Calculated properties

DFT (r2SCAN) predicts that TiNbC (space group Cmmm) has a formation energy of -0.65 eV atom⁻¹.

r2SCAN+rVV10 predicts that Cu3PtTe2I3 (space group P-3m1, No. 164) has a density of 7.17 g/cm^3, a ΔE vs. competing phases of 12 meV atom⁻¹, a cohesive energy per atom of 3.36 eV atom⁻¹ and a density of states at the Fermi level of 0.31 per eV per atom.

DFT-PBE predicts that NiRhAs (space group P4/nmm, No. 129) has a cell volume per atom of 13.4 Å3/atom. Experimentally, NiRhAs (P4/nmm) has a volume of 12.93 Å³/atom (diffraction).

DFT (r2SCAN) gives Sc2MgNi2 (space group P4/mbm, No. 127) (without spin polarization) an elastic shear modulus of 25 GPa and a tensile modulus of 70 GPa.

a Pourbaix diagram (r2SCAN+rVV10, with tabulated energies of ions and oxides) predicts that YMn2O5(OH) (space group Cm, No. 8) has a worst-case fractional loss of atoms except O and H by dissolution or volatilisation at pH 14 for potentials from 0.6 to 1.5 V of 67 %, a Pilling–Bedworth ratio for the O-containing solids formed at the material's least stable point from 0.6 to 1.5 V at pH 14 of 0.6 and a maximum aqueous decomposition free energy ΔG_pbx between 0.6 and 1.5 V at pH 14 of 0.11 eV atom⁻¹.

DFT-PBE predicts that KGa3 (space group I-4m2, No. 119) has a density of 4.10 g/cm^3, a ΔE vs. competing phases of -10 meV atom⁻¹ and a cohesive energy per atom of 2.36 eV atom⁻¹.

HSEsol predicts that Li2ZnSnSe4 (space group Pc) has a formation energy of -0.93 eV atom⁻¹.

r2SCAN+rVV10 gives Rb2RuTaO6 (space group Imma) a magnetic moment of 0.00 μB per atom.

DFT (r2SCAN) gives La2ZnCoO6 (space group R-3, No. 148) a formation energy of -2.58 eV atom⁻¹.

hybrid DFT (HSE06) gives NaAs2O3Cl (space group R3m, No. 160) a theoretical E_gap of 4.91 eV.

DFT-PBE predicts that Rh3O5F (space group Pmn21) has an elastic shear modulus of 72 GPa and a tensile modulus of 193 GPa.

r2SCAN+U gives Mn3Pd2F10 (space group P2_1/c, No. 14) a magnetic moment of 0.00 μB per atom.

DFT-PBEsol gives La5C2Te4 (space group I4/m, No. 87) a theoretical E_gap of 0.00 eV.

DFT (r2SCAN) gives TaFe3 (space group P63/mmc) a theoretical E_gap of 0.00 eV.

r2SCAN+U predicts that FeIBr (space group Cm, No. 8) has a density of 4.73 g/cm^3 and a ΔE vs. competing phases of 23 meV atom⁻¹.

r2SCAN+U predicts that K2MnCl5 (space group P4/mmm, No. 123) has a density of 2.22 g/cm^3 and a ΔE vs. competing phases of 19 meV atom⁻¹.

DD-r2SCANH with spin-orbit coupling gives CsRbCl2 (space group R-3m, No. 166) a difference between the lowest direct and fundamental band gaps (E_dir − Eg) in DD-r2SCANH of 0.00 eV.

DFT (r2SCAN) gives KMgAs (space group P4/nmm) a cell volume per atom of 26.7 Å3/atom.

DFT (r2SCAN) gives TiV2C3 (space group P6_3/mmc, No. 194) a formation energy of -0.65 eV atom⁻¹.

DFT (r2SCAN) gives β-silicon nitride (space group P6_3/m, No. 176) a B0 of 255 GPa. In experiments on it, the bulk modulus is 270 GPa (equation of state).

DFT (r2SCAN) gives Co7Ge (space group Cmmm, No. 65) a magnetic moment of 1.61 μB per atom.

a study of an altermagnet's splitting in HSE06 (with r2SCAN+U+rVV10's k-mesh correction) predicts that Fe2CrBr6 (space group Pnnm) has a mean AM spin splitting at the HSE06 level of 0.091 eV.

DFT (r2SCAN) predicts that SrLuAgTe3 (space group Cmcm, No. 63) has a cell volume per atom of 30.5 Å3/atom.

r2SCAN+rVV10 gives Lu2CCl2 (space group R-3m) a cell volume per atom of 20.0 Å3/atom.

r2SCAN+U gives BaUTiO6 (space group P4/nmm, No. 129) a cell volume per atom of 15.5 Å3/atom. In the lab, BaUTiO6 (P21/c) shows a volume of 15.32 Å³/atom (diffraction).

PBEsol, harmonic gives TlTh2Te6 (space group Immm) a minimum PBEsol ω_opt at Γ (< 0 if imaginary) of 26 cm^-1, a PBEsol wavenumber of the highest mode at q = 0 with no LO-TO correction of 158 cm^-1, a minimum phonon wavenumber over wave vectors that double the unit cell (DFT-PBEsol, negative when imaginary) of 9 cm^-1, a largest imaginary phonon frequency from PBEsol (shown as negative, 0 if none) of 0 cm^-1, a maximum lattice vibrational frequency at the PBEsol level of 160 cm^-1 and a PBEsol mean phonon frequency ⟨ω⟩ of 89 cm^-1.

DFT (r2SCAN) gives PrNiTeO6 (space group P2_1/c, No. 14) (remark: 4f moments left out; the magnetic order is undecided) a maximum local moment m_max of 0.84 μ_B, a magnetic polarization J of 0.00 T and a ferromagnetic stabilization energy relative to the lowest competing magnetic order of -1 meV per magnetic atom.

r2SCAN+rVV10 gives Eu2PO3N (space group Cmc21) a maximum local moment m_max of 6.71 μ_B, a magnetic polarization J of 1.60 T and a ferromagnetic stabilization energy relative to the lowest competing magnetic order of 13 meV per magnetic atom.

PBE0 gives YbZrF6 (space group Fm-3m, No. 225) a theoretical Eg^dir of 3.26 eV, a density of 3.84 g/cm^3 and a ΔE vs. competing phases of -51 meV atom⁻¹.

DFT (r2SCAN) gives K2ZrWN4 (space group I-4, No. 82) a magnetic moment of 0.00 μB per atom.

DFT-PBE gives Er2Ir5B4 (space group Fmmm) an elastic shear modulus of 111 GPa and a tensile modulus of 285 GPa.

DFT (r2SCAN) predicts that Pb2MgWO6 (lead magnesium tungstate) (space group C2, No. 5) has a cell volume per atom of 12.8 Å3/atom. When Pb2MgWO6 (Pnma) is measured, the volume is 12.90 Å³/atom (diffraction).